Computed values

[PBEsol] TiMn2Ga5 in I4/mmm: mean spin polarisation of a current that phonons alone scatter = -30 %, largest spin polarisation along any direction of a current that phonons alone scatter = 43 %, size of the mean spin polarisation of a current that phonons alone scatter = 30 %, phonon-limited resistivity at 300 K along the best direction = 24.56 μΩ cm
[AMSET without the carriers' screening of phonons (r²SCAN's bands fitted to HSE06's, with spin-orbit coupling)] Ba5OS4 in I4: share of polar phonons in the pure crystal's scattering of electrons at 900 K = 98 %, ratio of the best axis's peak power factor with electrons at 900 K by AMSET to the worst axis's at that doping = 2.3, peak power factor with electrons at 900 K by AMSET along the best axis = 8.1 μW/(cm K²), conductivity with 10¹⁹ electrons per cm³ at 900 K by AMSET = 5 S/cm, mobility with 10¹⁹ electrons per cm³ at 900 K by AMSET = 3 cm²/(V s)
[r2SCAN] Zr4ON in P-3m1: phonon-limited resistivity at 300 K along the best direction in r2SCAN = 38.17 μΩ cm, ratio of the highest to the lowest resistivity by direction in r2SCAN = 1.61, phonon-limited resistivity at 77 K by Ziman's formula = 5.83 μΩ cm, rise of the phonon-limited resistivity with temperature at 300 K in r2SCAN = 0.394 % per K, Drude lifetime of the electrons at 300 K in r2SCAN = 9.5 fs, plasma energy in r2SCAN = 3.17 eV
[r²SCANh, of the electrons alone, at long wavelengths] Pb2ZrTiO6 in I4mm: birefringence = 0.042, refractive index = 2.381 [experimental value: PbZr0.5Ti0.5O3 (alloy, P4mm): refractive index = 2.54 (film, ellipsometry at 633 nm)]